Computed values

According to PBEsol, Ti$_3$Hf$_2$C$_2$N$_3$ (Cm) (under biaxial strain of -3% in the (010) plane) has a volume of 10.0 Å³/atom.

At the PBEsol level, NbCu (P-6m2) shows a volume of 14.8 Å³/atom.

According to PBEsol, Nowotny–Juza LiZnAs has a volume of 17.0 Å³/atom.

According to r²SCAN, In4GaPSb4 (Cm) (-2% biaxial strain in the (010) plane) has a volume of 31.0 Å³/atom.

At the PBE level, In2BAs3 (P3m1) (+1% biaxial strain in the (0001) plane) shows a volume of 24.7 Å³/atom.

At the PBEsol level, B$_7$N$_6$P (I-4m2) (under biaxial strain of +0.75% in the (001) plane) shows a volume of 6.6 Å³/atom.

According to MACE-MPA-0 (machine-learned potential), LaTi$_2$AlO$_6$ (Pmn2$_1$) has a volume of 11.2 Å³/atom.

According to PBE, BaPbZr$_2$O$_6$ (Pmm2) (under uniaxial strain of +0.8% in the [001] direction) has a volume of 15.3 Å³/atom.

At the r²SCAN level, TiRuO$_4$ (P-42$_1$m) (under uniaxial strain of -1% in the [001] direction) shows a volume of 10.4 Å³/atom.

At the PBE level, Mg$_3$Co$_2$Ga$_7$ (C2/c) shows a volume of 16.9 Å³/atom.

According to PET-OMat-S (machine-learned potential), La$_4$AgAuCu$_2$Se$_8$ (P2) has a volume of 24.9 Å³/atom.

At the PBEsol level, ZnRuP2 (R3m) shows a volume of 18.4 Å³/atom.

At the Stillinger-Weber (force field) level, ordered ZnS$_{0.2}$Se$_{0.6}$Te$_{0.2}$ (Imm2) (under biaxial strain of -1.5% in the (001) plane) shows a volume of 23.2 Å³/atom.

According to PBE, ZrOSe (P4/nmm) has a volume of 15.3 Å³/atom.

According to PET-OMAD-S (machine-learned potential), TaNbCN (P3m1) (under biaxial strain of -1.2% in the (0001) plane) has a volume of 13.3 Å³/atom.

According to PBEsol, ScPb$_2$TaO$_6$ (Amm2) (under biaxial strain of +3.6% in the (010) plane) has a volume of 14.3 Å³/atom.

At the SevenNet-0 (machine-learned potential) level, ordered Ga$_{0.5}$Al$_{1.5}$Se$_3$ (Cm) shows a volume of 22.9 Å³/atom.

According to PBE+D3(BJ), rock-salt InP (Fm-3m) has a volume of 20.6 Å³/atom. When InP (F-43m) is measured, the volume is 25.27 Å³/atom (diffraction).

At the PBE+U level, CrAl$_3$O$_6$ (R3) shows a volume of 9.1 Å³/atom.

At the GFN1-xTB (tight binding) level, Ge$_2$Sn$_9$C (P3m1) shows a volume of 28.1 Å³/atom.

At the PET-OMat-S (machine-learned potential) level, SnIn$_2$Se$_4$ (I-4m2) shows a volume of 27.5 Å³/atom.

At the vdW-DF-C09 level, ordered W$_{0.375}$Mo$_{0.625}$N (P-3m1) (P = 12 GPa) shows a volume of 9.7 Å³/atom.

At the rev-vdW-DF2 level, CdPbO2 (P4mm) shows a volume of 17.8 Å³/atom.

According to PET-OMAD-S (machine-learned potential), AgSn (Pm-3m) has a volume of 20.9 Å³/atom.